Computed values

Crystal, Symmetry, Case, Functional, Remark, Result, expt.
V3B4, "Immm, no. 71", -, DFT (LDA), -, mean density of states in a window of roughly ±0.2 eV centred on E_F 0.414 states/eV per atom, -
AlGa5P6, "Cm, no. 8", +1% biaxial strain in the (001) plane, DFT-PBE, doubtful, average electron effective mass 0.34 m0, -
Sn3CdS4, "P4mm, no. 99", at 2 GPa, rev-vdW-DF2, -, atomic volume 22.9 Å3/atom, -
CoIrSi, "Pm, no. 6", -, r²SCAN+rVV10, -, mean density of states in a window of roughly ±0.4 eV centred on E_F 0.537 states/eV per atom; electron spin polarization in an energy window around E_F -30.19 %; maximum spin magnetic moment on a single atom 1.715 Bohr magnetons, -
B20 cobalt monogermanide, -, at 5 GPa, DFT (r2SCAN), -, atomic volume 11.7 Å3/atom, -
ZrPtS4, P2/m, -, DFT (LDA), -, orientationally averaged effective hole mass (harmonic average) 0.534 m0, -
ZnPb3O4, "P4/mmm, no. 123", -, rVV10, -, crystal density 8.882 g cm⁻³; mean nearest-neighbour distance 2.221 Å; a-axis lattice constant 3.591 Å; lattice constant c 10.89 Å; average of the 2 shortest interatomic distances from the Zn site 1.930 Å, -
ZnGeSe3, -, freestanding sheet, PBEsol+D3(BJ), doubtful, vacuum work function 6.18 eV, -
Sr3HfTiO7, I4mm, +1% biaxial strain in the (110) plane, DFT (r2SCAN), -, a-axis lattice constant 4.025 Å; lattice constant c 20.78 Å; crystal density 5.932 g cm⁻³; mean nearest-neighbour distance 2.145 Å; minimum distance from Hf to its nearest neighbors 2.013 Å; longest Hf bond length in the first coordination shell 2.111 Å, -
As4Se4BrClI2, -, "freestanding sheet, +2.25% uniaxial strain along a shortest lattice vector", TPSS, -, orientationally averaged effective hole mass (harmonic average) 1.150 m0, -
rock-salt ZrN, Fm-3m, -, DFT (LDA), -, elastic constant C44 132.5 GPa; ν_VRH 0.250; longitudinal sound speed in the polycrystalline material 8.282 km s⁻¹; aggregate shear-wave velocity V_S 4.781 km s⁻¹; θ_D from elastic constants 699.0 K, "C44 = 138 GPa (rock salt), Poisson's ratio = 0.25, Debye temperature = 515 K (calorimetric, heat capacity)"
Ba2ZrTiO6, P4/mmm, -, GW (G0W0@PBEsol), -, computed VBM–CBM gap 3.71 eV, "Ba2ZrTiO6 (alloy, Pm-3m): band gap = 3.3 eV (diffuse reflectance)"
magnesium orthogermanate, "P-3m1, no. 164", -, DFT-PBE, -, elastic constant C33 309.9 GPa; elastic constant C44 60.51 GPa; ν_VRH 0.267; longitudinal sound speed in the polycrystalline material 6.936 km s⁻¹; aggregate shear-wave velocity V_S 3.910 km s⁻¹; θ_D from elastic constants 575.9 K, "Mg2GeO4 (Pnma): longitudinal speed of sound = 7.4 km/s (polycrystal, 98.3% dense, 293 K, ultrasonic); Mg2GeO4 (olivine structure, Pnma): transverse speed of sound = 4.4 km/s (polycrystal, bulk density 4.028 g/cm3)"
YCaNa3Se4, "P-43m, no. 215", -, DFT-PBE, -, average electron effective mass 0.42 m0, -
Bi2Te2Se, -, sheet, DFT-PBE, -, computed VBM–CBM gap 0.85 eV, -
AsCuS2, "P3m1, no. 156", -, PET-OMAD-S (machine-learned potential), -, arithmetic mean of the Voigt and Reuss shear moduli 27.26 GPa; Hill-averaged Young's modulus 74.29 GPa; elastic constant C11 126.2 GPa; elastic constant C12 69.40 GPa; elastic constant C13 67.48 GPa; elastic constant C33 151.4 GPa, -
Al4C2Ge, "R3m, no. 160", -, DFT-PBE, -, mean density of states in a window of roughly ±0.2 eV centred on E_F 0.274 states/eV per atom, -
Ti3ZrO8, "Cmmm, no. 65", -2.4% biaxial strain in the (010) plane, vdW-DF, -, orientationally averaged effective hole mass (harmonic average) 2.746 m0, -
Ga3InO6, "R3, no. 146", +3% biaxial strain in the (0001) plane, WC, -, orientationally averaged effective hole mass (harmonic average) 1.832 m0, -
Ti3HfO8, "Pm, no. 6", "+2% biaxial strain in the (001) plane, other dimensions held", DFT-PBEsol, -, orientationally averaged effective hole mass (harmonic average) 2.304 m0; energy relative to the unstrained structure 6.803 meV per atom; average in-plane stress (tensile positive) 3.845 GPa, -
AgW, "Cmmm, no. 65", -, DFT-PBEsol, -, atomic volume 16.1 Å3/atom, -
VNbTaN3, "P3m1, no. 156", "+2% uniaxial strain along [1-100], other dimensions held", DFT (LDA), -, mean nearest-neighbour distance 2.145 Å; minimum distance from V to its nearest neighbors 2.094 Å; longest V bond length in the first coordination shell 2.121 Å, -
AlNiCoTi, "P4mm, no. 99", -, DFT-PBE, -, a-axis lattice constant 2.986 Å; lattice constant c 5.730 Å; crystal density 6.256 g cm⁻³; mean nearest-neighbour distance 2.530 Å, -
Pd2InSb, Pmma, -, PET-OMat-S (machine-learned potential), -, formation enthalpy -0.40 eV per atom, -